Simulation summary

When trigonal Sr3Hf2PbO9 (space group P-3m1) is calculated with PBEsol, the computed smallest direct gap is 3.386 eV.

We ran HSE06@PBE on monoclinic Cs4As3Cl3 (space group Cm) (biaxially strained by -2% in the (001) plane) and found that its computed smallest direct gap is 1.034 eV.

We ran GW (G0W0@PBE) on tetragonal barium titanium oxide (space group P4mm) and found that its computed smallest direct gap is 3.665 eV. When BaTiO3 (P4mm) is measured, the smallest direct gap is 3.13 eV (tetragonal, single crystal, 298 K, from k^2 extrapolation, optical absorption edge).

When tetragonal Ba2ZrTiO6 (space group P4mm) is calculated with WC, the computed smallest direct gap is 1.982 eV.

When anatase titania is calculated with PBE0, the computed smallest direct gap is 4.570 eV. In experiments on it, the smallest direct gap is 3.98 eV (anatase, experiment quoted from earlier work).

When tetragonal SnGeO4 (space group I-4) is calculated with PBE, the computed smallest direct gap is 2.926 eV.

When trigonal Cs2HfF6 (caesium hexafluorohafnate) (space group P-3m1) is calculated with GLLB-SC, the computed smallest direct gap is 12.09 eV.

When a 2D sheet of GeSnI4 (biaxial in-plane strain ε = +1.5%) is calculated with r2SCAN, the computed smallest direct gap is 2.567 eV.